DFT results

crystal  space group  system  functional  remark  result  lab value
hexagonal CoS6Ta3  P6_322  -  GGA-PBE  -  density of states within about 0.4 eV of the Fermi level 0.470 states/eV per atom  -
S2Ta  -  neutral S on the Ta site (S_{Ta}) in a sheet, supercell of 36 atoms  GGA-PBE  -  work function 5.95 eV  -
monoclinic NbSi4W  P2_1/m  -  GGA-PBE  -  density of states within about 0.4 eV of the Fermi level 0.256 states/eV per atom  -
trigonal PtSb2  P-3m1  -  GGA-PBE  -  volume 24.6 Å³/atom  PtSb2 (Pa-3): volume = 22.28 Å³/atom (diffraction)
NaNO2  Imm2  (110) surface, 15.2 Å film  revTPSS  -  ionization energy 5.73 eV  -
rhombohedral Si7Sn  R3m  substitutional In impurity at the Sn site (In_{Sn}), 1-in-4 replacement  SCAN  doubtful: the moment doesn't fit the electron count, so bands are partly filled on this k-mesh  calculated gap between filled and empty levels 0.000 eV  -
tetragonal BaCu3Ga4  P4/mmm  neutral Cu vacancy (V_{Cu}) (8-fold site), supercell of 32 atoms  GGA-PBEsol  -  density of states within about 0.4 eV of the Fermi level 0.453 states/eV per atom  -
monoclinic NbSe2Te6W3  Pm  -  PET-MAD-S 1.6 (machine-learned potential)  doubtful: it includes the strain energy of another functional's geometry  energy of formation -0.27 eV/atom  -
orthorhombic B4Cr3(100) slab  Immm  film thickness 5.8 Å  LDA  doubtful  density of states within about 0.2 eV of the Fermi level 0.815 states/eV per atom  -
L10-ordered GaMn  -  -  GGA-PBEsol  -  volume 12.9 Å³/atom  -
orthorhombic HfO4Ti(010) slab  P2_12_12  film thickness 5.1 Å  rVV10  -  ionization energy 6.83 eV  -
hexagonal SnTi3(0001) slab  -  film thickness 4.7 Å  GGA-PBE  -  density of states within about 0.2 eV of the Fermi level 1.997 states/eV per atom  -